compound & space group & case & measured & functional & result \\
\hline
Co3Si & Pm-3m & no spin & - & PBEsol+SOC & density of electronic states g(E) within roughly 0.4 eV on either side of the Fermi level 1.555 states/eV per atom; total energy with respect to the ferromagnetically initialised solution 4.40 meV per Co atom \\
HfNi$_6$Ge$_6$ & P6/mmm & -1.5% biaxial strain in the (0001) plane & - & GAM & density of electronic states g(E) within roughly 0.4 eV on either side of the Fermi level 0.595 states/eV per atom; energy relative to the unstrained structure 7.489 meV per atom; average in-plane stress (σ$_{xx}$ + σ$_{yy}$)/2 (tensile > 0) -5.869 GPa \\
Y$_2$FeC & Immm & no spin & - & r2SCAN meta-GGA & density of electronic states g(E) within roughly 0.4 eV on either side of the Fermi level 0.791 states/eV per atom; ΔE relative to the FM-initialized calculation 350.4 meV per Fe atom \\
TaV$_3$Au$_8$ & Immm & - & - & r2SCAN meta-GGA & density of electronic states g(E) within roughly 0.4 eV on either side of the Fermi level 0.659 states/eV per atom; spin polarization near the Fermi level 21.48 %; highest spin magnetic moment among all atomic sites 2.416 μB \\
Mo$_3$Co$_4$Ni$_5$ & P4/mmm & - & - & DFT (PBEsol) & density of electronic states g(E) within roughly 0.4 eV on either side of the Fermi level 1.285 states/eV per atom \\
Cu2Co2TeO6 & C2/m & - & - & r2SCAN meta-GGA & density of electronic states g(E) within roughly 0.4 eV on either side of the Fermi level 0.385 states/eV per atom; spin polarization near the Fermi level -80.97 %; highest spin magnetic moment among all atomic sites 2.515 μB \\
Cr4SbP7 & P1 & - & - & DFT (PBEsol) & density of electronic states g(E) within roughly 0.4 eV on either side of the Fermi level 0.448 states/eV per atom \\
W$_2$MoCo$_2$Ni$_7$ & C2/m & -3% biaxial strain in the (010) plane & - & DFT (PBEsol) & density of electronic states g(E) within roughly 0.4 eV on either side of the Fermi level 1.014 states/eV per atom; energy relative to the unstrained structure 27.13 meV per atom; average in-plane stress (σ$_{xx}$ + σ$_{yy}$)/2 (tensile > 0) -11.22 GPa \\
Ti$_{17}$O$_{47}$ & P2/m & - & - & r2SCAN meta-GGA & density of electronic states g(E) within roughly 0.4 eV on either side of the Fermi level 0.342 states/eV per atom; spin polarization near the Fermi level -99.30 %; highest spin magnetic moment among all atomic sites 0.905 μB \\
Pt2B & P4/mmm & - & - & DFT (PBEsol) & density of electronic states g(E) within roughly 0.4 eV on either side of the Fermi level 0.286 states/eV per atom; VRH shear modulus G 86.98 GPa; aggregate Young's modulus Y (VRH) 236.6 GPa; max. Γ phonon freq. (computed cell) 300.1 cm⁻¹; Poisson's ratio (Hill) 0.360 \\
Rh$_3$Ni$_3$Ru$_2$Al$_8$ & P4/mmm & +1% biaxial strain in the (001) plane, other dimensions held & - & HSE06 hybrid DFT & density of electronic states g(E) within roughly 0.4 eV on either side of the Fermi level 0.246 states/eV per atom; energy relative to the unstrained structure 3.646 meV per atom; average in-plane stress (σ$_{xx}$ + σ$_{yy}$)/2 (tensile > 0) 4.491 GPa \\
CrSb2 & Pnn2 & - & CrSb2 (marcasite, Pnnm): ordered moment 1.94 μB (for Cr, neutron diffraction) & DFT-LDA & density of electronic states g(E) within roughly 0.4 eV on either side of the Fermi level 0.421 states/eV per atom; highest spin magnetic moment among all atomic sites 2.911 μB \\
HfMoZr$_4$N$_6$ & Pm & - & - & HSE06 hybrid DFT & density of electronic states g(E) within roughly 0.4 eV on either side of the Fermi level 0.250 states/eV per atom \\
Mg5Ir6Al & Immm & - & - & vdW-DF-cx & density of electronic states g(E) within roughly 0.4 eV on either side of the Fermi level 0.710 states/eV per atom \\
HfW$_2$VO$_8$ & C222 & on the lattice of HfTi2VO8 & - & SCAN & density of electronic states g(E) within roughly 0.4 eV on either side of the Fermi level 0.512 states/eV per atom; spin polarization near the Fermi level 3.70 %; highest spin magnetic moment among all atomic sites 2.283 μB \\
Sc$_4$GeSe$_3$ & P2/c & -2% biaxial strain in the (001) plane & - & r2SCAN meta-GGA & density of electronic states g(E) within roughly 0.4 eV on either side of the Fermi level 0.409 states/eV per atom; energy relative to the unstrained structure 7.815 meV per atom; average in-plane stress (σ$_{xx}$ + σ$_{yy}$)/2 (tensile > 0) -3.003 GPa \\
Sc3IrRhPb & I4/mmm & - & - & optB88-vdW & density of electronic states g(E) within roughly 0.4 eV on either side of the Fermi level 0.593 states/eV per atom \\
Rh2USi2 & No. 139 & - & ordered moment 2 μB (ThCr2Si2 type, for U) & HSE06 hybrid DFT & density of electronic states g(E) within roughly 0.4 eV on either side of the Fermi level 0.323 states/eV per atom; highest spin magnetic moment among all atomic sites 2.273 μB \\
GeIn4STe6 & P-3m1 & -2% biaxial strain in the (0001) plane & - & MS0 & density of electronic states g(E) within roughly 0.4 eV on either side of the Fermi level 0.292 states/eV per atom \\
SrAu$_2$ZnSn & F222 & I-4m2 order & - & DFT (PBEsol) & density of electronic states g(E) within roughly 0.4 eV on either side of the Fermi level 0.459 states/eV per atom \\
HfMo$_6$P$_4$ & P$\bar{6}$m2 & at 1.5 GPa & - & r2SCAN+SOC & density of electronic states g(E) within roughly 0.4 eV on either side of the Fermi level 0.621 states/eV per atom \\
VPbO$_2$ & R$\bar{3}$m & spins tetrahedral & - & DFT-LDA & density of electronic states g(E) within roughly 0.4 eV on either side of the Fermi level 0.891 states/eV per atom; highest spin magnetic moment among all atomic sites 1.226 μB \\
ordered Hf$_{0.5}$Ti$_{0.5}$Cr$_2$ & Pmma & -1.5% uniaxial strain along [100] & - & r2SCAN meta-GGA & density of electronic states g(E) within roughly 0.4 eV on either side of the Fermi level 0.626 states/eV per atom; energy relative to the unstrained structure 2.049 meV per atom; tension-positive uniaxial stress -3.070 GPa \\
CoCuO4 & I41md & - & - & MS0 & density of electronic states g(E) within roughly 0.4 eV on either side of the Fermi level 0.491 states/eV per atom; spin polarization near the Fermi level -46.82 % \\